| Formula | Space group | Case | Theory | Remark | Result | observed |
|---|---|---|---|---|---|---|
| MnIrZn4 | Immm | - | DFT (PBEsol) | not the ground state | bulk modulus 150 GPa | - |
| SrBa2Te3 | P-3m1 | - | mTASK | - | harmonic mean of the directional hole effective masses 0.500 m_0 | - |
| CsNa2Bi | Fm-3m | - | r2SCAN0 | - | average volume per atom 33.7 Å³/atom | - |
| La3In4Ge2 | C2/m | under biaxial strain of -1.5% in the (001) plane | r2SCAN meta-GGA | - | longest In bond length in the first coordination shell 2.816 angstrom; lattice strain Δd/d_0 of the (001) planes 0.372 % | - |
| ordered Mg0.25Cd0.75S | R3m | - | PET-OMat-S (machine-learned potential) | - | average volume per atom 25.4 Å³/atom | - |
| PbAs2S4 | R-3m | - | rev-vdW-DF2 | - | bulk modulus 43 GPa | - |
| C8H8OSe2 | P-1 | at p = 2 GPa | BEEF-vdW | - | harmonic mean of the directional hole effective masses 2.238 m_0 | - |
| GdTiO3 | P63/mmc | - | PBEsol+SOC | - | density of states within about 0.2 eV of the Fermi energy 0.773 states/eV per atom; highest spin magnetic moment among all atomic sites 6.663 μB; maximum absolute local orbital moment 0.117 μB | - |
| Mo3P2 | P4/mbm | - | WC | - | density of states within about 0.2 eV of the Fermi energy 0.779 states/eV per atom | - |
| Mn2Sb3 | R-3c | - | DFT (PBEsol) | - | lowest Γ-point phonon frequency excluding acoustic modes (imaginary reported as negative) 71.61 cm-1 | - |
| Nb8Ti | I4/mmm | under biaxial strain of -3.6% in the (100) plane | GFN1-xTB (tight binding) | - | strain energy 19.87 meV atom⁻¹; half-trace of the in-plane stress tensor (compression negative) -4.173 GPa | - |
| hexalithium uranate (Li6UO6) | R-3m | - | r2SCAN meta-GGA | doubtful | harmonic mean of the directional hole effective masses 2.525 m_0 | - |
| ErV2 | P6/mmm | - | DFT (PBEsol) | - | average volume per atom 17.1 Å³/atom | - |
| Ti2Cr | I4/mmm | under biaxial strain of -3% in the (001) plane | SCAN | - | density of states within about 0.2 eV of the Fermi energy 1.584 states/eV per atom; mean carrier speed at the Fermi energy 2.466 10⁵ m/s; strain energy 24.56 meV atom⁻¹; half-trace of the in-plane stress tensor (compression negative) -8.499 GPa | - |
| ordered Hf2PdAs0.75P0.25 | Cm | - | PET-OMat-S (machine-learned potential) | - | bulk modulus 139 GPa | - |
| Ti6CoGa2 | P-62m | - | DFT (PBEsol) | - | density of states within about 0.2 eV of the Fermi energy 1.290 states/eV per atom | - |
| Hg2Mg5S7 | I-4m2 | - | HSE06 hybrid DFT | - | θ_D from elastic constants 268.6 K | - |
| orthorhombic lead dibromide | - | - | r2SCAN meta-GGA | - | average volume per atom 31.6 Å³/atom | volume = 30.32 Å³/atom (diffraction) |
| Au7Ag | Fm-3m | - | PET-OMat-S (machine-learned potential) | - | heat of formation -0.03 eV atom⁻¹ | - |
| WTa3Co7Cu | P3m1 | - | r2SCAN meta-GGA | - | density of states within about 0.4 eV of the Fermi energy 0.999 states/eV per atom; spin polarisation near the Fermi level -12.79 %; highest spin magnetic moment among all atomic sites 1.507 μB | - |
| sodium bismuth double tungstate (NaBiW2O8) | C2/m | - | HSE06 hybrid DFT | - | calculated band-gap energy 4.24 eV | NaBiW2O8 (alloy, I41/a): band gap = 3.5 eV (300 K, optical transmission) |
| TlUF6 | R-3 | - | LDA+U | doubtful | Hill shear modulus 10.89 GPa; aggregate Young's modulus Y (VRH) 28.89 GPa; elastic constant C11 60.03 GPa; elastic constant C12 23.16 GPa; elastic constant C13 9.45 GPa; elastic constant C33 49.52 GPa | - |
| ordered Cs2.5Li0.5Sb0.5As0.5 | R3m | - | PET-OMat-S (machine-learned potential) | - | lowest Γ-point phonon frequency excluding acoustic modes (imaginary reported as negative) 27.15 cm-1 | - |
| NaFeAlH6 | P312 | under biaxial strain of +1.5% in the (0001) plane | HSE06 hybrid DFT | - | calculated minimum direct energy gap 3.474 eV; strain energy 1.908 meV atom⁻¹; half-trace of the in-plane stress tensor (compression negative) 2.527 GPa | - |